{"formula": "ordered ZnS₀.₅Se₀.₅", "sg": "P3m1", "case": "-0.5% biaxial strain in the (0001) plane", "xc": "DFT-PBE", "directionally averaged hole effective mass (harmonic mean) [m_0]": 0.322, "ΔE vs. the undeformed cell [meV/atom]": 0.440, "average in-plane stress (tensile positive) [GPa]": -0.658}
{"formula": "S2 Se4 Sn3", "case": "two-dimensional (2D) nanosheet, +2% uniaxial strain in its plane, at right angles to a shortest lattice vector", "xc": "DFT-PBEsol", "directionally averaged hole effective mass (harmonic mean) [m_0]": 0.409, "ΔE vs. the undeformed cell [meV/atom]": 2.826, "2D uniaxial stress σ (positive in tension) [N/m]": 1.177}
{"formula": "SnSi3C4", "sg": "P-43m", "xc": "DFT-PBEsol", "directionally averaged hole effective mass (harmonic mean) [m_0]": 0.600, "G_Hill [GPa]": 147.7, "VRH-averaged elastic modulus E [GPa]": 354.3, "elastic modulus C11 [GPa]": 331.6, "elastic modulus C12 [GPa]": 128.7}
{"formula": "B3 zinc(II) oxide", "xc": "DFT-PBEsol", "directionally averaged hole effective mass (harmonic mean) [m_0]": 0.329, "observed": "ZnO (wurtzite, P63mc): hole mass 0.59 m_e (single value)"}
{"formula": "15R-zinc sulphide", "sg": "R3m", "xc": "DFT-PBE", "directionally averaged hole effective mass (harmonic mean) [m_0]": 0.408, "observed": "ZnS (phase not stated): hole mass 0.57 m_e (average weighted mass)"}
{"formula": "Al1 In2 N6 Sc3", "sg": "P31m", "xc": "DFT (LDA)", "directionally averaged hole effective mass (harmonic mean) [m_0]": 1.416}
{"formula": "Ti3Se2O4", "sg": "C2", "xc": "DFT-PBE", "directionally averaged hole effective mass (harmonic mean) [m_0]": 1.573}
{"formula": "potassium hexabromoselenate", "sg": "Fm3̄m", "case": "+0.5% uniaxial strain along [110]", "xc": "DFT-r2SCAN", "remark": "doubtful", "directionally averaged hole effective mass (harmonic mean) [m_0]": 1.081}
{"formula": "silicon dioxide", "sg": "P6₂22", "case": "+0.5% uniaxial strain along [1-100]", "xc": "PBE+D3(BJ)", "remark": "doubtful", "directionally averaged hole effective mass (harmonic mean) [m_0]": 2.999}
{"formula": "Al1 In2 N3", "sg": "Immm", "case": "on the lattice of Sc2AlN3", "xc": "optB88-vdW", "directionally averaged hole effective mass (harmonic mean) [m_0]": 0.545}
{"formula": "ordered Sn₀.₇₅Si₀.₂₅O₂", "sg": "C2/m", "xc": "DFT-PBE", "directionally averaged hole effective mass (harmonic mean) [m_0]": 1.635}
{"formula": "Be1 Cd2 Hg1 S4", "sg": "Pm", "xc": "DFT-PBE", "directionally averaged hole effective mass (harmonic mean) [m_0]": 0.330, "G_Hill [GPa]": 22.03, "VRH-averaged elastic modulus E [GPa]": 58.69}
{"formula": "Li4 O8 Se1 Te1", "sg": "Amm2", "case": "-1.5% biaxial strain in the (001) plane", "xc": "SCAN", "remark": "doubtful", "directionally averaged hole effective mass (harmonic mean) [m_0]": 2.278}
{"formula": "O1 Rb1 Se1 Y1", "sg": "Pmm2", "xc": "DFT-PBEsol", "remark": "doubtful", "directionally averaged hole effective mass (harmonic mean) [m_0]": 0.560}
{"formula": "Nb2GeO6", "sg": "P-3m1", "xc": "DFT-PBEsol", "directionally averaged hole effective mass (harmonic mean) [m_0]": 1.529}
{"formula": "Mo2 S7 Se1 W2", "sg": "Cm", "xc": "PBE+D3(BJ)", "directionally averaged hole effective mass (harmonic mean) [m_0]": 0.715}
{"formula": "Ag2 Nb1 O6 Ta1", "sg": "R3", "case": "+0.8% biaxial strain in the (11-20) plane", "xc": "DFT-r2SCAN", "remark": "doubtful", "directionally averaged hole effective mass (harmonic mean) [m_0]": 1.816}
{"formula": "Al4 Ga1 In1 N6", "sg": "Cm", "case": "-2.25% uniaxial strain along [010]", "xc": "DFT-PBEsol", "remark": "doubtful", "directionally averaged hole effective mass (harmonic mean) [m_0]": 1.223}
{"formula": "zinc metavanadate", "sg": "C2", "case": "+2.4% biaxial strain in the (001) plane, other dimensions held", "xc": "DFT-PBE", "remark": "doubtful: this method may have relaxed the cell to another structure than the given one", "directionally averaged hole effective mass (harmonic mean) [m_0]": 2.333, "ΔE vs. the undeformed cell [meV/atom]": 7.077, "average in-plane stress (tensile positive) [GPa]": 3.431}
{"formula": "silver niobium oxide", "sg": "R3c", "xc": "DFT-PBEsol", "directionally averaged hole effective mass (harmonic mean) [m_0]": 1.668}
{"formula": "ilmenite-type zinc metagermanate", "sg": "R3̄", "case": "at 4.5 GPa", "xc": "GLLB-SC", "directionally averaged hole effective mass (harmonic mean) [m_0]": 2.133}
{"formula": "magnesium silicon nitride", "sg": "R3m", "case": "-3% biaxial strain in the (0001) plane", "xc": "DFT-PBE", "remark": "doubtful", "directionally averaged hole effective mass (harmonic mean) [m_0]": 0.858}
{"formula": "Al5 As1 N4", "sg": "I4̄", "xc": "DFT-r2SCAN", "remark": "doubtful", "directionally averaged hole effective mass (harmonic mean) [m_0]": 2.003}
{"formula": "Cu1 Mg1 Na1 Te2", "sg": "P4̄m2", "xc": "DFT-PBE", "directionally averaged hole effective mass (harmonic mean) [m_0]": 0.370}
{"formula": "manganese bromide", "sg": "C2/m", "case": "-0.8% biaxial strain in the (001) plane", "xc": "rVV10", "remark": "doubtful", "directionally averaged hole effective mass (harmonic mean) [m_0]": 1.408}
{"formula": "CsPbBr3", "sg": "Amm2", "xc": "DFT-PBEsol", "directionally averaged hole effective mass (harmonic mean) [m_0]": 0.206, "observed": "CsPbBr3 (Pnma): hole mass 0.26 m_e (angle-resolved photoelectron spectroscopy)"}
{"formula": "marcasite-type iron diselenide", "sg": "Pnnm", "xc": "DFT-r2SCAN", "remark": "doubtful", "directionally averaged hole effective mass (harmonic mean) [m_0]": 0.667}
{"formula": "Bi2WO6", "sg": "Cmce", "xc": "DFT-PBE", "remark": "doubtful", "directionally averaged hole effective mass (harmonic mean) [m_0]": 1.879}
{"formula": "La2ScAlO6", "sg": "R-3", "case": "+0.5% uniaxial strain along [1-100]", "xc": "DFT-PBEsol", "remark": "doubtful", "directionally averaged hole effective mass (harmonic mean) [m_0]": 0.989}
{"formula": "AlGa3N4", "sg": "P-43m", "case": "on the lattice of Sc3AlN4", "xc": "LAK", "directionally averaged hole effective mass (harmonic mean) [m_0]": 0.367}
{"formula": "Na3VAs2Cl2", "sg": "Fmm2", "case": "at 2 GPa", "xc": "AM05", "directionally averaged hole effective mass (harmonic mean) [m_0]": 0.371}
{"formula": "Ba2SrTi3O9", "sg": "Pmm2", "xc": "DFT-r2SCAN", "remark": "doubtful", "directionally averaged hole effective mass (harmonic mean) [m_0]": 1.233}